crystal, symmetry, system, experimental value, method, result
Cs₂H₁₇, P3, -, -, DFT-r2SCAN, E_form 0.0 eV atom⁻¹
FeMnF₆, P3̄, -, -, r²SCAN+U, largest atomic magnetic moment 4.10 μB; μ_0M_s 0.23 T; energy by which FM order is favored over the best competing order -37 meV per magnetic atom
Sr2HoOsO6, I4/m, -, -, DFT-r2SCAN, E_form -2.8 eV atom⁻¹
Ga₃RuGd, Pm3̄m, -, -, DFT-r2SCAN, E_form -0.6 eV atom⁻¹
U2NiC2, I4/mmm, -, -, DFT-r2SCAN, mean atomic volume 15 A^3/atom
TiNi₃Li₂O₆, Fmmm, -, -, r²SCAN+U, magnetization M 0.0 μB per atom
AgLuSi, P6̄2m, -, -, DFT-r2SCAN, mean atomic volume 19 A^3/atom
Mg2P2Se6, R-3, -, volume 23.91 Å³/atom (diffraction), DFT-r2SCAN, mean atomic volume 25 A^3/atom
PdBaTe, P6₃mc, -, -, DFT-PBE, theoretical direct band gap 0.08 eV
Ba2(BF4)F3, I-4m2, -, -, DFT-PBEsol, ρ 4.25 g/cm³
LaMnGa3, I-4m2, "double counting: fixed, kelvin: 600", -, PBEsol+DMFT at 600 K with a fixed double counting, "magnetic-ion character at the poorer band edge in DMFT, set to 0 if gapless or if a wide band determines the gap 0.0 %"
TaSrO₂N, Pmc2₁, -, -, DD-r²SCANH with spin-orbit coupling, "smallest vertical gap relative to the band gap Eg, both from DD-r2SCANH 0.04 eV"
MnCrB₈, P2/m, -, -, DFT-r2SCAN, magnetization M 0.1 μB per atom
RbTe₆, C2/c, -, -, r²SCAN+rVV10, mean atomic volume 36 A^3/atom
Fe₂Mn₃Se₆, P3̄m1, -, -, DFT-r2SCAN, mean atomic volume 22 A^3/atom
BiLi₄S₂Br₃, P3m1, -, -, DFT-HSE06, theoretical direct band gap 2.53 eV
Pt₉B, R3m, -, -, DFT-r2SCAN, E_form -0.1 eV atom⁻¹
NaAuAs, P63/mmc, -, -, DFT-r2SCAN, E_form -0.3 eV atom⁻¹
ZrC, P6₃/mmc, -, "ZrC (rock salt, Fm-3m): bulk modulus 223 GPa (single crystal, from measured single-crystal elastic constants)", DFT-PBE, compression modulus 196 GPa
CoCrO₅P, C2/c, -, -, r²SCAN+U, theoretical direct band gap 2.70 eV
Na2Cu4S3, C2/m, -, -, DFT-HSE06, theoretical energy band gap 1.1 eV
scheelite-type HfGeO₄, -, -, volume 10.34 Å³/atom (diffraction), DFT-PBE, mean atomic volume 11 A^3/atom
Ra3CoO5, R3c, -, -, r²SCAN+U, mean atomic volume 19 A^3/atom
Ir₂RhBa₂B₂, C2/m, -, -, DFT-r2SCAN, mean atomic volume 18 A^3/atom
Co₃SrO₅, Cmcm, -, -, DFT-r2SCAN, largest atomic magnetic moment 2.35 μB; μ_0M_s 0.00 T; energy by which FM order is favored over the best competing order -19 meV per magnetic atom
Sc₂S₃, Pnma, -, -, DFT-r2SCAN, magnetization M 0.0 μB per atom
RbFeSe₂O₈, P3̄, -, -, r²SCAN+U, ρ 3.79 g/cm³
Nb₂Ta₄Si₃, I4/mcm, -, -, DFT-PBE, magnetization M 0.0 μB per atom
CsAl2F7, P4/mmm, -, -, "PBEsol, harmonic", "softest optical mode frequency at q = 0 in GGA-PBEsol (negative if unstable) 23 cm^-1; ω_max(Γ) (PBEsol, no NAC) 765 cm^-1; min ωph(q) over cell-doubling q (PBEsol, < 0 if imaginary) -58 cm^-1; PBEsol frequency of the most unstable phonon mode (negative, or 0 if no mode is unstable) -58 cm^-1; maximum phonon frequency (PBEsol) 790 cm^-1"
PdAs₂O₆, P3̄1m, -, -, DFT-HSE06, theoretical energy band gap 3.5 eV
PtTa₄P, P4/mcc, -, -, DFT-r2SCAN, magnetization M 0.0 μB per atom
Nb3I8, P3m1, -, -, r²SCAN+D4, magnetization M 0.0 μB per atom